Computed values

| Crystal | Space group | Theory | Remark | Result | observed |
|---|---|---|---|---|---|
| ScAl$_2$F$_9$ | P$\bar{3}$m1, trigonal | DFT-PBEsol | - | aggregate shear-wave velocity V$_S$ 4.633 km/s; θ$_D$ from elastic constants 650.7 K | - |
| A-type La$_2$O$_3$ | - | DFT-PBEsol | without LO-TO splitting | highest phonon wavenumber at q = 0 (without LO–TO splitting) 439 cm^-1 | highest zone-centre phonon = 408 cm⁻¹ (single crystal, Raman spectroscopy) |